MgBi (P63/mmc) by vdW-DF-C09 => calculated band gap 0.0 eV
C2Cl2FNS (#19), +3.6% biaxial strain in the (001) plane by PET-MAD-S 1.6+D3(BJ) (machine-learned potential) => volume 21 Å³/atom; vs measured: unstrained C2Cl2FNS (P212121): volume = 20.56 Å³/atom (193 K, diffraction)
Mg3Y3RhAgZn (P-6) by PET-MAD-S 1.6 (machine-learned potential) => lowest optical phonon at the zone centre (negative if imaginary) 80.47 cm⁻¹
Na2SiMoN4 (#82) by PET-OMAD-S+D3(BJ) (machine-learned potential) => volume 13 Å³/atom
C22H12N2O2S (#2), at 2 GPa by rVV10 (remark: doubtful) => mean electron mass 4.14 m_e
ordered Ge0.5Si0.5C (#160), at 1.5 GPa by HSE06 => calculated band gap 0.0 eV
Mn2O3 (#148) by PBEsol+SOC => net moment 0.0 μB/atom
4H-ZnS (P63mc), -2% uniaxial strain along [1-100] by PET-MAD-S 1.6 (machine-learned potential) => energy relative to the unstrained cell 2.267 meV/atom, uniaxial stress, positive in tension -1.843 GPa
CsPo (Pbam) by r²SCAN+SOC (remark: doubtful: it includes the strain energy of another functional's geometry) => energy of formation -0.9 eV/atom
HfTiZr2O2 (P1), at 3 GPa by mBEEF => density of states within about 0.4 eV of the Fermi level 0.317 states/eV per atom
NbSnS2Se2 (P-3m1), -0.5% biaxial strain in the (0001) plane by r²SCAN+D3(BJ) => strain normal to the (0001) plane 0.351 %
NaLi2AcP2 (#164) by mBEEF => hole mass (harmonic mean over directions) 0.499 m_e
ordered Mg0.25Cd0.25Zn0.5S (#160), -0.75% biaxial strain in the (0001) plane by LDA => calculated band gap 1.6 eV
CoOBr (#59) by r²SCAN+rVV10 => bulk modulus 58 GPa
SbGa3N2P2 (#156) by MACE-MPA-0 (machine-learned potential) => elastic constant C44 8.44 GPa, Poisson's ratio (Hill average) 0.391, longitudinal speed of sound in a polycrystal 4.280 km/s, transverse speed of sound in a polycrystal 1.810 km/s, elastic Debye temperature 238.6 K
ScGaAlN3 (#156), +3.6% shear strain between [0001] and [11-20] by MACE-MPA-0+D3(BJ) (machine-learned potential) => energy relative to the unstrained cell 4.183 meV/atom, shear stress 3.836 GPa